First-principles data

| Formula | Space group | Case | observed | Functional | Remark | Result |
|---|---|---|---|---|---|---|
| L10 NiZn | P4/mmm | -1.6% biaxial strain in the (001) plane | unstrained NiZn (P4/mmm): volume 12.19 Å³/atom (diffraction) | PET-OMAD-S (machine-learned potential) | - | V/N 11.4 Å³/atom |
| tetragonal WS3 (tungsten(VI) sulfide) | P4/ncc, tetragonal | - | - | PBEsol | - | bulk modulus B 30 GPa |
| LiNbO2S | Cc | - | - | PBEsol | - | a-axis lattice constant 9.527 Å; cell parameter along the b axis 5.649 Å; c 6.136 Å; density ρ 4.122 g cm⁻³; average nearest-neighbor distance 2.000 Å; β angle of the conventional unit cell 126.9 ° |
| 3C-carborundum | - | -0.75% uniaxial strain along [110] | unstrained SiC (cubic, F-43m): smallest direct gap 6.0 eV (300 K) | GW (G₀W₀@PBEsol) | - | computed minimum vertical band gap 5.511 eV |
| hexagonal BHf9Mn4 | P6_3/mmc, hexagonal | - | - | PBE | - | V/N 17.4 Å³/atom |
| SSeZr | - | 2D sheet | - | LDA | doubtful | E_vac − E_CBM 5.24 eV |
| 2H-tungsten(IV) selenide | - | - | smallest direct gap 1.62 eV (300 K, piezoreflectance) | PBE0 | - | computed minimum vertical band gap 2.839 eV |
| InS (indium(II) sulfide) | - | 2D sheet, -0.5% biaxial strain in its plane | - | r2SCAN | - | ionisation energy 5.97 eV |
| monoclinic I8SnTi | P2, monoclinic | - | - | PBE+D3(BJ) | - | mh* (harmonic average over directions) 0.662 m0 |
| CdZnSSe | P3m1 | +1.2% uniaxial strain along [0001] | - | LDA | without LO-TO splitting | top zone-centre optical mode 279 cm⁻¹ |
| orthorhombic GeO6Si2 | C222, orthorhombic | - | - | vdW-DF2 | doubtful | mh* (harmonic average over directions) 3.040 m0 |
| Cu3Ag3Sn2 | P4mm | -3% biaxial strain in the (001) plane | - | MACE-MPA-0 (machine-learned potential) | - | E_strain 4.596 meV/atom; average in-plane normal stress (+ tensile, − compressive) -1.282 GPa |
| monoclinic BiS2 (bismuth disulfide) | C2/m, monoclinic | - | - | r2SCAN+D3(BJ) | - | computed minimum vertical band gap 1.582 eV |
| Ba2SrTi3O9 | Amm2 | -2.25% uniaxial strain along [100] | - | PBE0 | - | computed bandgap 4.40 eV |
| trigonal CdHgS4Zn2 | P3m1, trigonal | at 4 GPa | - | PBE | doubtful | average high-frequency dielectric constant 6.952; direction-averaged n(0) 2.637 |
| orthorhombic Cl4CuMn | Cmmm, orthorhombic | - | - | PET-OMat-S (machine-learned potential) | doubtful: it relaxed to a cell whose proportions differ from the given one's by over 8% | ΔHf -0.99 eV per atom |
| trigonal Ag2Au3Pd4Sn3 | P-3m1, trigonal | +2.4% biaxial strain in the (11-20) plane | - | r2SCAN | - | density of states N(E) averaged over approximately EF ± 0.4 eV 0.381 states/eV per atom; E_strain 6.619 meV/atom; average in-plane normal stress (+ tensile, − compressive) 2.397 GPa |
| orthorhombic ordered Ta1.5Nb1.5Sn | Pmm2, orthorhombic | +2% uniaxial strain along [100] | - | PBEsol | - | maximum distance from Nb to its first-shell neighbors 3.258 Å; average transverse strain -0.619 % |
| orthorhombic GaInSeTe | Fmmm, orthorhombic | +3.6% uniaxial strain along [100], other dimensions held | - | PBE | - | E_strain 6.998 meV/atom |
| orthorhombic ordered Ge0.125Si0.875 | Amm2, orthorhombic | -0.5% uniaxial strain along [001] | - | PBEsol | - | maximum distance from Ge to its first-shell neighbors 2.394 Å; average transverse strain 0.143 % |
| cubic InLu12Ni6 | Im-3, cubic | - | - | PBE | - | a-axis lattice constant 9.463 Å |
| Co8Ge3Si | Pmm2 | - | - | MACE-MPA-0 (machine-learned potential) | - | ΔHf -0.17 eV per atom |
| trigonal AuBiS2 | P3m1, trigonal | on the lattice of AuInS2 | - | LDA | - | density of states N(E) averaged over approximately EF ± 0.2 eV 0.266 states/eV per atom; mean carrier speed at the Fermi energy 4.779 10⁵ m/s |
| β-tritin tetranitride | P6_3/m, hexagonal | - | - | PET-OMAD-S+D3(BJ) (machine-learned potential) | - | frequency of the lowest Γ-point optical mode (negative values denote imaginary frequencies) -271.2 cm⁻¹ |
| orthorhombic NbScSi2 | Pmn2_1, orthorhombic | - | - | PET-OMat-S (machine-learned potential) | - | ΔHf -0.71 eV per atom |
| Al2SeS | R3m | R3m order with 17% unlike pairs | - | PET-OMAD-S+D3(BJ) (machine-learned potential) | - | energy measured from that of the R3m ordering with an unlike-pair fraction of 33% -0.303 meV/atom |
| MoP | P-6m2 | - | - | vdW-DF-C09 | - | density of states N(E) averaged over approximately EF ± 0.2 eV 0.384 states/eV per atom; mean carrier speed at the Fermi energy 6.293 10⁵ m/s |
| monoclinic Al3Ga3In2N8 | Pm, monoclinic | - | - | LDA | - | me* 0.19 m0 |
| tetragonal ordered Cd0.5Hg0.5Se | P-4m2, tetragonal | - | - | PBEsol | - | V/N 28.5 Å³/atom |
| tetragonal ordered CdSe0.4Te0.6 | I-4m2, tetragonal | at 3 GPa | - | bond-order (force field) | - | V/N 29.3 Å³/atom |
| monoclinic HfO8TiV2 | P2, monoclinic | -1.6% biaxial strain in the (001) plane | - | PBE | - | V/N 11.8 Å³/atom |
| inverse perovskite lithium strontium hydride | Pm-3m, cubic | - | - | LAK | - | bulk modulus B 45 GPa |